{"compound": "Cu2MnTe2", "space_group": "P-3m1, trigonal", "method": "r2SCAN+rVV10", "mean atomic volume [Å^3/atom]": 22.9}
{"compound": "NaGeON", "space_group": "Pca21", "method": "DFT-r2SCAN", "mean atomic volume [Å^3/atom]": 12.9}
{"compound": "CuGaO3", "space_group": "R-3, rhombohedral", "method": "r2SCAN+rVV10", "mean atomic volume [Å^3/atom]": 9.5}
{"compound": "MnBrCl2", "space_group": "C2/m", "method": "r2SCAN+U+rVV10", "mean atomic volume [Å^3/atom]": 25.0}
{"compound": "Hf2Ni2Sn", "space_group": "P-3m1, trigonal", "method": "DFT-r2SCAN", "mean atomic volume [Å^3/atom]": 18.2}
{"compound": "BaFe4S5", "space_group": "Imma, orthorhombic", "method": "r2SCAN+rVV10", "mean atomic volume [Å^3/atom]": 21.0}
{"compound": "YBeSi", "space_group": "P63/mmc, hexagonal", "method": "DFT-r2SCAN", "mean atomic volume [Å^3/atom]": 17.5}
{"compound": "ytterbium vanadate", "space_group": "F-43m, cubic", "method": "DFT (LDA)", "mean atomic volume [Å^3/atom]": 27.2, "measured": "YbVO4 (I41/amd): volume 12.87 Å³/atom (diffraction)"}